Simulation summary

orthorhombic AlGa$_2$InP$_4$ (Pmm2), substitutional cadmium impurity at the indium site, 1 in 4 | AM05 | calculated width of the largest electronic gap close to E$_F$ 1.369 eV | calculated ε(lowest unoccupied) − ε(highest occupied) 0.000 eV
monoclinic CrPS$_4$ (C2/m), substitutional antimony impurity at the phosphorus site, 1 in 6 | r2SCAN+rVV10 | calculated width of the largest electronic gap close to E$_F$ 1.073 eV | calculated ε(lowest unoccupied) − ε(highest occupied) 1.073 eV; vs experiment: undoped CrPS4 (C2/m): optical gap 1.4 eV (optical absorption edge)